Simulation summary

CuBSeS [I2$_{1}$2$_{1}$2$_{1}$, #24] by AFQMC on the volume (with the RPA's size correction) -> volume from auxiliary-field quantum Monte Carlo 15.36 Å³ per atom, relative AFQMC correction to the equilibrium volume -0.3 %, B$_{AFQMC}$ 102.6 GPa
Ruddlesden-Popper Zr$_{2}$Ba$_{3}$S$_{7}$ [I4/mmm, #139] by diffusion Monte Carlo on cohesion (with LDA's fixed nodes) -> atomisation energy per atom calculated with diffusion QMC 5.33 eV atom⁻¹
TeS2 [R-3m] by r2SCAN+rVV10 -> G-modulus 17 GPa, modulus of elasticity in tension 44 GPa
MgAl$_{2}$Te$_{4}$ (magnesium aluminum telluride) [I$\bar{4}$, #82] by r2SCAN meta-GGA -> bulk modulus B 30 GPa
MnSc2Se2S2 [Cm] by r2SCAN meta-GGA -> average volume per atom 21.6 Å³ per atom
Ruddlesden-Popper Fe$_{2}$Sr$_{3}$O$_{6}$ [I4/mmm, #139] by HSE06 hybrid DFT -> computed VBM–CBM gap 3.32 eV
ScCu$_{2}$ intermetallic [I4/mmm, #139], (110) face by r2SCAN meta-GGA -> workfunction 3.94 eV
AgCuI$_{2}$ (silver copper iodide) [I$\bar{4}$2d, #122] by r2SCAN meta-GGA -> magnetic moment per atom 0.00 μB per atom
Ca$_{2}$PbSnTe$_{4}$ (calcium lead tin telluride) [R$\bar{3}$m, #166] by r2SCAN meta-GGA -> bulk modulus B 41 GPa
rutile germanium dioxide [P4$_{2}$/mnm, #136] by HSE06 hybrid DFT -> average volume per atom 9.3 Å³ per atom; vs lab value: volume 9.26 Å³/atom (diffraction)
Suzuki-type MgLi$_{6}$Br$_{8}$ [Fm$\bar{3}$m, #225] by the RPA on formation and cohesion (on r2SCAN's orbitals) -> RPA cohesive energy 3.07 eV atom⁻¹, formation energy from exact exchange plus RPA correlation (EXX+RPA) -1.78 eV atom⁻¹
Mn$_{3}$B (manganese boride) [Pnma, #62] by r2SCAN meta-GGA -> bulk modulus B 104 GPa
Ca$_{3}$Bi$_{2}$O (calcium bismuth oxide) [Cmcm, #63], (110) face by r2SCAN+rVV10 -> workfunction 3.95 eV
SrCa$_{4}$O$_{5}$ (strontium calcium oxide) [R$\bar{3}$m, #166] by r2SCAN meta-GGA -> crystallographic density D$_{x}$ 3.77 g/cm3, energy relative to competing phases 18 meV atom⁻¹, cohesive energy of the solid 5.59 eV atom⁻¹
AlKSi$_{3}$O$_{8}$ [P$\bar{1}$, #2] by r2SCAN meta-GGA -> computed VBM–CBM gap 5.69 eV
AgSbTe [Pnma, #62], (100) face by r2SCAN+rVV10 -> workfunction 4.51 eV